Simulation summary

Crystal	Space group	System	Method	Remark	Result	experimental value
beta-InSe	-	2D sheet, thickness of 3 layers	rVV10	-	electron affinity (EA) 4.86 eV	InSe (layered, R3m): electron affinity = 4.45 eV (few layers)
InGa4N5	I-4	Se substituting for N (next to 4 Ga), 1 in 15	LDA	doubtful: it includes the strain energy of another functional's geometry	energy of substitution 2.68 eV	-